According to PET-OMat-S (machine-learned potential), orthorhombic LaF3 [Pnma, orthorhombic] has a volume per atom of 15 A^3/atom. Measurements on LaF3 (P-3c1) find a volume of 13.69 Å³/atom (diffraction). According to PBE, LaOCl [P4/nmm] has a volume per atom of 20 A^3/atom. When it is measured, the volume is 19.46 Å³/atom (diffraction). According to PBE, cubic Sc3Tl [Pm-3m, cubic] has a volume per atom of 23 A^3/atom. According to r2SCAN, monoclinic ordered W0.5Mo0.5N [Cc, monoclinic] (-3% biaxial strain in the (001) plane) has a volume per atom of 10 A^3/atom. According to PBEsol, KPrH2 [P-3m1] has a volume per atom of 17 A^3/atom. At the MACE-MPA-0 (machine-learned potential) level, Na2Ti2Sb2O [I4/mmm] shows a volume per atom of 20 A^3/atom. In the lab, Na2Ti2Sb2O (I4/mmm) shows a volume of 20.40 Å³/atom (diffraction). According to PBE, monoclinic Y2TaNbO8 [C2, monoclinic] has a volume per atom of 13 A^3/atom. At the r2SCAN level, orthorhombic Zn3PAs [Cmme, orthorhombic] (at 8 GPa) shows a volume per atom of 17 A^3/atom. According to PBEsol, tetragonal ordered Sn0.5Ge0.5 [I-4m2, tetragonal] (+1.2% uniaxial strain along [110]) has a volume per atom of 23 A^3/atom. According to r2SCAN, orthorhombic WTiO4 [Pmn2_1, orthorhombic] (+2% biaxial strain in the (001) plane) has a volume per atom of 11 A^3/atom. At the EAM (force field) level, trigonal CoNiCu [P3m1, trigonal] (-3% uniaxial strain along [1-100]) shows a volume per atom of 11 A^3/atom. According to PBEsol, tetragonal Sr2ZrTiO6 [P4/mcc, tetragonal] (+2% biaxial strain in the (001) plane) has a volume per atom of 13 A^3/atom. According to MACE-MPA-0 (machine-learned potential), Fe9NiPd2 [P4/mmm] has a volume per atom of 13 A^3/atom. At the PBE level, tetragonal LiNbO3 [P4/mbm, tetragonal] shows a volume per atom of 11 A^3/atom. Measurements on LiNbO3 (R3c) find a volume of 10.61 Å³/atom (293 K, diffraction). At the MACE-MPA-0 (machine-learned potential) level, hexagonal LaNi2Zn [P6_3/mmc, hexagonal] shows a volume per atom of 17 A^3/atom. At the PBEsol level, rhombohedral Cu5NiO8 [R-3m, rhombohedral] (remark: doubtful) shows a volume per atom of 10 A^3/atom. At the PBE+D3(BJ) level, trigonal ordered GaSe0.75S0.25 [P3m1, trigonal] shows a volume per atom of 24 A^3/atom. According to PBEsol, cubic BaSrCr2O6 [Fm-3m, cubic] (remark: not the ground state) has a volume per atom of 11 A^3/atom. According to PBEsol, tetragonal CsN2 [I4/mmm, tetragonal] has a volume per atom of 25 A^3/atom. At the r2SCAN+rVV10 level, VNbCB [R3m] (+3% uniaxial strain along [0001]) shows a volume per atom of 11 A^3/atom. According to rev-vdW-DF2, hexagonal WVS2Te2 [P-6m2, hexagonal] has a volume per atom of 21 A^3/atom. According to PET-MAD-S 1.6 (machine-learned potential), Ta2O5 [Cmmm] (-1% biaxial strain in the (100) plane) has a volume per atom of 14 A^3/atom. Measurements on unstrained Ta2O5 (Pmmm) find a volume of 12.73 Å³/atom (diffraction). At the PBE level, rhombohedral ordered Hg0.5Zn0.5S [R3m, rhombohedral] shows a volume per atom of 23 A^3/atom. At the PBE level, KLaTi2O6 [I-42m] (+0.8% biaxial strain in the (001) plane) shows a volume per atom of 12 A^3/atom.